Calculated properties

formula & space group & system & method & result & measured \\
\hline
In2TiF6 & C2/m & - & PET-OMat-S (machine-learned potential) & shear modulus (Hill average) 6.09 GPa; Young's modulus (Hill average) 15.55 GPa; Poisson's ratio (Hill average) 0.276; longitudinal speed of sound in a polycrystal 2.286 km/s; transverse speed of sound in a polycrystal 1.272 km/s; elastic Debye temperature 157.6 K & - \\
LuZnPO & R-3m, #166 & - & DFT (PBEsol) & formation energy -1.87 eV per atom & - \\
SrPdCu$_{4}$ & P-6m2, #187 & +1.5% biaxial strain in the (0001) plane, other dimensions held & HSE06 hybrid DFT & density of states within about 0.2 eV of the Fermi level 0.221 states/eV per atom & - \\
Co$_{6}$BSnPb & P4/nmm, #129 & - & mTASK & density of states within about 0.4 eV of the Fermi level 0.569 states/eV per atom; spin polarisation near the Fermi level -58.07 %; largest spin moment on one atom 1.670 μB & - \\
rock-salt HfN & Fm-3m, #225 & - & PET-OMat-S (machine-learned potential) & volume 11.6 Å³ per atom & volume 11.53 Å³/atom (diffraction) \\
LaY$_{2}$In$_{3}$Se$_{6}$ & C2/m, #12 & C2/m order with 56% unlike pairs & r2SCAN meta-GGA & volume 29.9 Å³ per atom & - \\
Co$_{4}$InSn$_{2}$Sb & I4/mmm, #139 & on the lattice of Ag4InSn2Sb & HSE06 hybrid DFT & theoretical band gap 0.00 eV & - \\
Cs4CrGeBr12 & R-3m & - & DFT-LDA & net magnetic moment 0.12 μB per atom & - \\